Calculated properties

ilmenite-type NaNbO3 (space group R-3), start: r²SCAN by G0W0 from r2SCAN → minimum direct gap from r²SCAN-based G₀W₀ 6.31 eV, energy of the minimum direct gap above E_g in r²SCAN-based G₀W₀ 0.00 eV; vs expt.: NaNbO3 (Pbcm): smallest direct gap = 4.45 eV (295 K, spectroscopic ellipsometry)
Ag2MgGeS4 (space group I-4) by G0W0 from r2SCAN → minimum direct gap from r²SCAN-based G₀W₀ 2.60 eV, energy of the minimum direct gap above E_g in r²SCAN-based G₀W₀ 0.00 eV